Calculations on Sr2SnTiO6 (P4/mmm, tetragonal) (P4/mmm symmetry prior to optimization) with DFT (r2SCAN) (remark: doubtful: it includes the strain energy of another functional's geometry) yield a formation energy of -2.99 eV per atom.
Calculations on InGaAs2 (P4/mmm, tetragonal) with DFT (PBE) yield a calculated band gap of 0.00 eV. In experiments on Ga0.5In0.5As (alloy, F-43m), the band gap is 0.72 eV (polycrystal, 300 K, direct, n = 5e16 to 2.5e18 cm-3, photoconductivity).
Calculations on zinc-blende GaN (F-43m) (+2% biaxial strain in the (001) plane) with DFT (r2SCAN) yield an energy relative to the unstrained cell of 7.385 meV/atom and a mean in-plane stress, positive in tension of 5.093 GPa.
Calculations on neighborite (sodium magnesium fluoride) with PBEsol+D3 yield a formation energy of -3.45 eV per atom. As measured, it has a formation enthalpy of -1702 kJ/mol (powder, 298 K, precipitation calorimetry).
With DFT (PBE), we obtain for KSbO2 (R-3m) a density of 4.691 g/cm³, a mean distance to the nearest neighbour of 2.495 Å, a lattice constant a of 3.549 Å, a lattice constant c of 18.78 Å and a mean distance from the Sb site to its 6 nearest neighbours of 2.399 Å.
Calculations on GeBiSb3Te7 (P3m1, trigonal) (-2.4% (0001) biaxial strain) with HSE06@PBE yield a calculated smallest direct gap of 0.503 eV.
With PET-MAD-S 1.6 (machine-learned potential), we obtain for tantalum carbide (F-43m, cubic) (+6.75% shear, axes [001] and [110]) (remark: without LO-TO splitting) a highest zone-center phonon frequency of 649 cm⁻¹.
Calculations on YSc6GaN8 (Pm) with SevenNet-l3i5 (machine-learned potential) yield a bulk modulus of 187 GPa.